First-principles data

compound; symmetry; system; measured; method; calculated band gap Eg [eV]
Zr5NbC5; C2/m; +1.5% uniaxial strain along [001], other dimensions held; -; r2SCAN meta-GGA; 0.00
Pb3CdSeTe3; Cm; +1% (001) biaxial strain; -; HSE06 hybrid DFT; 1.08
zirconium cobalt arsenide (ZrCoAs); P4/nmm; -; -; HISS; 0.00
niobium tin telluride (Nb2Sn3Te10); P-3m1; -; -; BEEF-vdW; 0.00
SrCa3SiGe; P1; -; -; HSE06 hybrid DFT; 0.82
Rb2N2F; C2/m; strained +1.2% in shear between [001] and [010]; -; DFT (PBEsol); 0.00
TaMn4Al3 intermetallic; P4/mmm; -; -; r2SCAN meta-GGA; 0.00
RbBiS2; R-3m; -; band gap 1.36 eV (300 K, thermal gap); DFT (PBEsol); 1.32